rhombohedral SmZnPO in R-3m / r2SCAN shifted to the HSE06 gap / refractive index at 589 nm (E ⊥ c): 3.01 / RI at 589 nm (along c): 2.99
monoclinic BaZrWN4 in P21/m / r2SCAN shifted to the HSE06 gap / refractive index along the b axis at 589 nm: 2.52 / n (λ = 589 nm, E nearly ⊥ ab): 2.53 / 589 nm refractive index along an indicatrix axis inclined at 4° to a: 2.71
monoclinic C5H8N4O3 in P21 / r2SCAN+rVV10 shifted to the HSE06 gap / 589 nm refractive index along an indicatrix axis inclined at 21° to a: 1.50 / refractive index along the b axis at 589 nm: 1.88 / refractive index at 589 nm at 24° to the c axis: 2.02
monoclinic NpP2ClO8 in C2/m / r2SCAN shifted to the HSE06 gap / refractive index at 589 nm at 23° to the c axis: 2.00 / n (λ = 589 nm, E at 16° to b): 2.16 / 589 nm refractive index along an indicatrix axis inclined at 42° to a: 2.66
orthorhombic C9H9ClO in Fdd2 / r2SCAN+rVV10 shifted to the HSE06 gap / refractive index along the a axis at 589 nm: 1.77 / refractive index along the b axis at 589 nm: 1.97 / RI at 589 nm (along c): 1.62
monoclinic K3PrY2Te6 in C2/m / r2SCAN+rVV10 shifted to the HSE06 gap / refractive index n for 589 nm light polarised normal to (001): 2.58 / refractive index along the b axis at 589 nm: 2.88 / refractive index along the a axis at 589 nm: 2.88
Cs2NiCrSe4 in C2/c / r2SCAN+rVV10 shifted to the HSE06 gap / 589 nm refractive index along an indicatrix axis inclined at 52° to a: 2.51 / refractive index at 589 nm at 25° to the c axis: 2.97 / refractive index along the b axis at 589 nm: 4.20
monoclinic K3Cr11S18 in C2/m / r2SCAN shifted to the HSE06 gap / refractive index at 589 nm at 23° to the c axis: 3.08 / 589 nm refractive index along an indicatrix axis inclined at 13° to a: 3.15 / refractive index along the b axis at 589 nm: 3.31
monoclinic Ca2Ag3USe6 in C2/m / r2SCAN+rVV10 shifted to the HSE06 gap / refractive index along the b axis at 589 nm: 3.11 / 589 nm refractive index along an indicatrix axis inclined at 50° to a: 3.33 / refractive index at 589 nm at 30° to the c axis: 3.42
AgBiCr2O8 in I-4 / r2SCAN shifted to the HSE06 gap / refractive index at 589 nm (E ⊥ c): 2.97 / RI at 589 nm (along c): 2.73
monoclinic Cs2CdBr4 in P21/c / r2SCAN+rVV10 shifted to the HSE06 gap / 589 nm refractive index along an indicatrix axis inclined at 6° to a: 1.76 / n (λ = 589 nm, E nearly ⊥ ab): 1.76 / refractive index along the b axis at 589 nm: 1.79
rhombohedral KBi(SO4)2 in R32 / r2SCAN shifted to the HSE06 gap / refractive index at 589 nm (E ⊥ c): 1.75 / RI at 589 nm (along c): 1.79
PbCo2(HPO3)3 in Cm / r2SCAN+U shifted to the HSE06 gap / refractive index at 589 nm at 8° to the c axis: 1.80 / refractive index at 589 nm nearly normal to the bc plane: 1.81 / refractive index along the b axis at 589 nm: 1.82
triclinic C24H36CoN2O8 in P1 / r2SCAN+rVV10 shifted to the HSE06 gap / n (λ = 589 nm, E at 4° to b): 1.55 / 589 nm refractive index along an indicatrix axis inclined at 40° to a: 1.60 / refractive index at 589 nm at 37° to the c axis: 1.61
monoclinic SrAlNbO5 in C2/c / r2SCAN shifted to the HSE06 gap / refractive index along the b axis at 589 nm: 1.97 / refractive index at 589 nm nearly normal to the bc plane: 1.98 / refractive index at 589 nm at 5° to the c axis: 2.02
rhombohedral Mn2FeNbO6 in R3 / r2SCAN+U shifted to the HSE06 gap / refractive index at 589 nm (E ⊥ c): 2.52 / RI at 589 nm (along c): 2.32
orthorhombic RbGd2CuS4 in Cmcm / r2SCAN shifted to the HSE06 gap / refractive index along the a axis at 589 nm: 2.56 / refractive index along the b axis at 589 nm: 2.48 / RI at 589 nm (along c): 2.66
monoclinic BiFeO3 in C2/c / r2SCAN+U shifted to the HSE06 gap / refractive index along the b axis at 589 nm: 2.56 / 589 nm refractive index along an indicatrix axis inclined at 30° to a: 2.59 / refractive index at 589 nm at 49° to the c axis: 2.65 [lab value: BiFeO3 (rhombohedral 3m perovskite, R3c): refractive index = 2.836 (film, 47 nm, at 800 nm, in the basal plane, spectroscopic ellipsometry)]
orthorhombic CsMgScF6 in Imma / r2SCAN shifted to the HSE06 gap / refractive index along the a axis at 589 nm: 1.45 / refractive index along the b axis at 589 nm: 1.44 / RI at 589 nm (along c): 1.45
triclinic CuCoV4O12 in P1 / r2SCAN+U shifted to the HSE06 gap / 589 nm refractive index along an indicatrix axis inclined at 9° to a: 2.09 / n (λ = 589 nm, E at 20° to b): 2.27 / refractive index at 589 nm at 25° to the c axis: 2.28
monoclinic Ba3In2Te6 in C2/c / r2SCAN+rVV10 shifted to the HSE06 gap / refractive index at 589 nm at 27° to the c axis: 2.92 / 589 nm refractive index along an indicatrix axis inclined at 27° to a: 3.07 / refractive index along the b axis at 589 nm: 3.15
SrSnOTe in Pbcm / r2SCAN+rVV10 shifted to the HSE06 gap / refractive index along the a axis at 589 nm: 3.07 / refractive index along the b axis at 589 nm: 2.85 / RI at 589 nm (along c): 2.69
monoclinic Gd4NCl5 in C2/m / r2SCAN shifted to the HSE06 gap / n (λ = 589 nm, E at 11° to b): 2.49 / 589 nm refractive index along an indicatrix axis inclined at 11° to a: 2.79 / refractive index n for 589 nm light polarised normal to (001): 2.69
LaMoO4Br in Pc / r2SCAN shifted to the HSE06 gap / RI at 589 nm (along c): 2.17 / refractive index along the b axis at 589 nm: 2.21 / refractive index along the a axis at 589 nm: 2.24
trigonal CsK2Sc(PO4)2 in P-3m1 / r2SCAN shifted to the HSE06 gap / refractive index at 589 nm (E ⊥ c): 1.67 / RI at 589 nm (along c): 1.66
C10H8CdN6Se2 in P21/c / r2SCAN+rVV10 shifted to the HSE06 gap / refractive index at 589 nm at 41° to the c axis: 1.69 / 589 nm refractive index along an indicatrix axis inclined at 38° to a: 1.92 / refractive index along the b axis at 589 nm: 2.11
triclinic C16H28N2NiO10S4 in P-1 / r2SCAN+rVV10 shifted to the HSE06 gap / refractive index at 589 nm at 28° to the c axis: 1.66 / n (λ = 589 nm, E at 50° to b): 1.79 / 589 nm refractive index along an indicatrix axis inclined at 28° to a: 2.36
double perovskite NaGdMgWO6 / r2SCAN shifted to the HSE06 gap / n (λ = 589 nm, E nearly ⊥ ab): 2.05 / 589 nm refractive index along an indicatrix axis inclined at 5° to a: 2.10 / refractive index along the b axis at 589 nm: 2.11
RbSnICl2 in P21/m / r2SCAN+rVV10 shifted to the HSE06 gap / refractive index n for 589 nm light polarised normal to (001): 1.92 / refractive index along the b axis at 589 nm: 2.01 / refractive index along the a axis at 589 nm: 2.94
triclinic C16H15NO8 in P-1 / r2SCAN+rVV10 shifted to the HSE06 gap / 589 nm refractive index along an indicatrix axis inclined at 41° to a: 1.69 / refractive index at 589 nm at 38° to the c axis: 1.85 / 589 nm refractive index along an indicatrix axis inclined at 51° to a: 1.98
Ce2PuTaN6 in P21/c / r2SCAN shifted to the HSE06 gap / refractive index at 589 nm at 13° to the c axis: 3.97 / 589 nm refractive index along an indicatrix axis inclined at 48° to a: 4.21 / refractive index along the b axis at 589 nm: 4.28
SrAs in Pbca / r2SCAN+rVV10 shifted to the HSE06 gap / refractive index along the a axis at 589 nm: 3.93 / refractive index along the b axis at 589 nm: 3.04 / RI at 589 nm (along c): 4.12